Simulation summary

With GGA-PBEsol, we obtain for KScTi2O6 [Pmm2, #25] (remark: without LO-TO splitting) a highest-frequency Γ mode without LO–TO splitting of 771 cm-1. With GGA-PBEsol, we obtain for a 2D form of BiSbSe3 (remark: without LO-TO splitting) a highest-frequency Γ mode without LO–TO splitting of 201 cm-1. With vdW-DF-C09, we obtain for wurtzite SiGe [P63mc] (remark: without LO-TO splitting) a highest-frequency Γ mode without LO–TO splitting of 408 cm-1. Measurements on Si0.5Ge0.5 (diamond-type random alloy, Fd-3m) find a highest zone-centre phonon of 490 cm⁻¹ (film, 300 K, Raman scattering). With PBE+D3(BJ), we obtain for 1T-hafnium(IV) sulfide (-1.5% biaxial strain parallel to (0001)) (remark: without LO-TO splitting) a highest-frequency Γ mode without LO–TO splitting of 342 cm-1. Measurements on unstrained HfS2 (1T, P-3m1) find a highest zone-centre phonon of 340.2 cm⁻¹ (300 K, Raman scattering).